GGA-PBEsol run on Hf2ZrTiN4 [C2/m], -1.5% biaxial strain in the (100) plane finished: average volume per atom = 11 Å3/atom
PET-OMat-S+D3(BJ) (machine-learned potential) run on Al2 O6 W1 [#162] finished: average volume per atom = 10 Å3/atom
GGA-PBEsol run on Ir3Co4Rh [P4mm] finished: average volume per atom = 12 Å3/atom
GGA-PBEsol run on SrCa3Au4 [P3m1] finished: average volume per atom = 29 Å3/atom
MACE-MPA-0 (machine-learned potential) run on Al4 As4 In1 Sb1 [#119] finished: average volume per atom = 26 Å3/atom
GGA-PBEsol run on CuAu-type copper indium sulfide, (001)-plane biaxial strain: -1.6% finished: average volume per atom = 21 Å3/atom; vs expt.: unstrained CuInS2 (I-42d): volume = 21.20 Å³/atom (diffraction)
PET-OMat-S (machine-learned potential) run on Pd2 V5 [#139] finished: average volume per atom = 14 Å3/atom
GGA-PBEsol run on Y6AgIn5 [Cmmm] finished: average volume per atom = 25 Å3/atom
GGA-PBEsol run on La1 O1 Si1 [#166] finished: average volume per atom = 20 Å3/atom
PET-MAD-S 1.6 (machine-learned potential) run on La4 P1 Se3 [#139], (001)-plane biaxial strain: +0.75% finished: average volume per atom = 29 Å3/atom
GGA-PBEsol run on Sn4PbMgSe6 [C2/m] finished: average volume per atom = 26 Å3/atom
rigid-ion Morse (force field) run on Mg7MnO8 [P4/mmm], -0.5% uniaxial strain along [110] finished: average volume per atom = 10 Å3/atom
PET-OMat-S (machine-learned potential) run on TaAg5 [C2/m] finished: average volume per atom = 18 Å3/atom
rVV10 run on Cd1 La2 Mn1 O6 [#148] finished: average volume per atom = 13 Å3/atom
r²SCAN run on Cs2NaTiCl6 [Fm-3m], at 6 GPa finished: average volume per atom = 24 Å3/atom
EAM (force field) run on Ag1 Au2 Pd4 [#5], ordered C2 structure finished: average volume per atom = 16 Å3/atom
r²SCAN run on Cu1 Nb1 Pd6 [#65], ordered Cmmm structure finished: average volume per atom = 15 Å3/atom
r2SCAN+rVV10 run on PtZrSe3Te [Pm] finished: average volume per atom = 24 Å3/atom
PET-MAD-S 1.6 (machine-learned potential) run on BaCaBi [P4/nmm] finished: average volume per atom = 39 Å3/atom
HSE run on Ag2 Hf1 S2 Se1 [#12], +1% strain applied along the [010] axis finished: average volume per atom = 23 Å3/atom
DFT-LDA run on Cu5 Ni1 V2 [#115] finished: average volume per atom = 11 Å3/atom
GGA-PBEsol run on Sc2 Se1 Si1 [#166], +3% strain applied along the [11-20] axis finished: average volume per atom = 20 Å3/atom
r²SCAN run on Ga1 Hg1 Zr2 [#123] finished: average volume per atom = 20 Å3/atom
r²SCAN run on CaAuO2 [Cmmm] finished: average volume per atom = 14 Å3/atom
GGA-PBEsol run on Ga2 Pd3 Sn1 Sr3 [#8] finished: average volume per atom = 23 Å3/atom
rVV10 run on CSe2 [Cmce], at 3 GPa finished: average volume per atom = 23 Å3/atom
GGA-PBEsol run on YGe2TaO8 [I-4m2], +1.5% uniaxial strain along [001] finished: average volume per atom = 12 Å3/atom
DFT-LDA run on FeCo6Ge [P-6m2] finished: average volume per atom = 10 Å3/atom
GGA-PBEsol run on L12 Ni3Sn [Pm-3m], +1% biaxial strain in the (001) plane finished: average volume per atom = 13 Å3/atom; vs expt.: unstrained Ni3Sn (Pm-3m): volume = 13.03 Å³/atom (diffraction)
r²SCAN run on Cu1 Hg2 In1 S4 [#8], (100)-plane biaxial strain: -3.6% finished: average volume per atom = 23 Å3/atom
HSE run on Ba2 F1 Ni1 O3 [#129] finished: average volume per atom = 15 Å3/atom
MACE-MPA-0 (machine-learned potential) run on Al3 Nb2 Ni1 [#166] finished: average volume per atom = 15 Å3/atom